According to r2SCAN meta-GGA, hexagonal SnAuLa (space group P-6m2, No. 187) has a volume per atom of 26.8 Å3/atom.
Experimentally, V2YK3O8 (P-3m1) has a volume of 16.37 Å³/atom (293 K, diffraction). At the GGA-PBE level, glaserite-type V2YK3O8 shows a volume per atom of 17.0 Å3/atom.
At the r²SCAN+U level, tetragonal MnCsO2 (space group I-4, No. 82) shows a volume per atom of 18.9 Å3/atom.
According to r2SCAN meta-GGA, tetragonal Mn6YLaSi5 (space group I4mm, No. 107) has a volume per atom of 17.4 Å3/atom.
According to GGA-PBE, Hf2TaWTe2 (space group P4mm) has a volume per atom of 23.5 Å3/atom.
At the r2SCAN meta-GGA level, rhombohedral RhAg2LiF6 (space group R-3, No. 148) shows a volume per atom of 12.1 Å3/atom.
At the r²SCAN+rVV10 level, monoclinic Au2AgCsS2 (space group C2/m, No. 12) shows a volume per atom of 27.9 Å3/atom.
In experiments on BaZnGe (P63/mmc), the volume is 27.68 Å³/atom (diffraction). At the r2SCAN meta-GGA level, BaZnGe (space group P4/nmm) shows a volume per atom of 26.5 Å3/atom.
At the r2SCAN meta-GGA level, tetragonal PdIr3P (space group P4/nmm, No. 129) shows a volume per atom of 14.4 Å3/atom.
At the r²SCAN+U level, rhombohedral NiPoF6 (space group R-3, No. 148) shows a volume per atom of 14.4 Å3/atom.
At the r²SCAN+rVV10 level, monoclinic VNbS4Cl4 (space group C2, No. 5) shows a volume per atom of 20.9 Å3/atom.
Measurements on Ag2O (Pn-3m) find a volume of 17.50 Å³/atom (diffraction). At the r²SCAN+D4 level, hexagonal silver oxide (space group P-3m1, No. 164) shows a volume per atom of 14.0 Å3/atom.
According to r2SCAN meta-GGA, triclinic Ag5Li2F12 (space group P-1, No. 2) has a volume per atom of 12.9 Å3/atom.
According to r²SCAN+rVV10, orthorhombic InAgK4Te4 (space group I222, No. 23) has a volume per atom of 37.0 Å3/atom.
According to r2SCAN meta-GGA, monoclinic NiYF7 (space group P2_1, No. 4) has a volume per atom of 12.7 Å3/atom.
According to r2SCAN meta-GGA, hexagonal Zn2Ca3Si4 (space group P-62m, No. 189) has a volume per atom of 20.9 Å3/atom.
At the r2SCAN meta-GGA level, hexagonal RhNb2C (space group P6_3/mmc, No. 194) shows a volume per atom of 13.9 Å3/atom.
According to r2SCAN meta-GGA, tetragonal Rh5Mg4Sm (space group P4/mmm, No. 123) has a volume per atom of 16.0 Å3/atom.
According to r2SCAN meta-GGA, Mg2FeRh5B2 (space group P4/mbm) has a volume per atom of 12.6 Å3/atom.
Experimentally, Cs2HgPdCl6 (I4/mmm) has a volume of 30.03 Å³/atom (diffraction). According to r²SCAN+rVV10, Cs2HgPdCl6 (space group I4/mmm) has a volume per atom of 28.9 Å3/atom.
At the r2SCAN meta-GGA level, CrB-type CoY shows a volume per atom of 20.9 Å3/atom.
According to r2SCAN meta-GGA, orthorhombic Pb2BiO6P (space group Cmc2_1, No. 36) has a volume per atom of 15.8 Å3/atom.
According to GGA-PBE, tetragonal AuPd2NaSb (space group P4/nmm, No. 129) has a volume per atom of 21.1 Å3/atom.
According to GGA-PBE, orthorhombic CrCuCsSe3 (space group Cmcm, No. 63) has a volume per atom of 25.6 Å3/atom.
At the PBE+U level, monoclinic LiCoS2O8 (space group C2/m, No. 12) shows a volume per atom of 12.0 Å3/atom.
According to r2SCAN meta-GGA, rhombohedral Y4Ba3O9 (space group R32, No. 155) has a volume per atom of 17.1 Å3/atom.
When Bi2Se3 (R-3m) is measured, the volume is 28.38 Å³/atom (diffraction). At the r²SCAN+D4 level, alpha-bismuth selenide shows a volume per atom of 29.4 Å3/atom.
According to r2SCAN meta-GGA, orthorhombic TaLaF8 (space group Cccm, No. 66) has a volume per atom of 18.1 Å3/atom.
At the r²SCAN+U+rVV10 level, CrBr2 (space group Pnnm) shows a volume per atom of 26.8 Å3/atom.
At the r²SCAN+U+rVV10 level, rhombohedral VNaBr3 (space group R3c, No. 161) shows a volume per atom of 25.9 Å3/atom.
Experimentally, MoGe2 (Pnma) has a volume of 15.65 Å³/atom (diffraction). According to r2SCAN meta-GGA, MoGe2 (space group Pnma) has a volume per atom of 15.7 Å3/atom.
According to GGA-PBE, monoclinic Zn3S3O4 (space group P2_1, No. 4) has a volume per atom of 15.9 Å3/atom.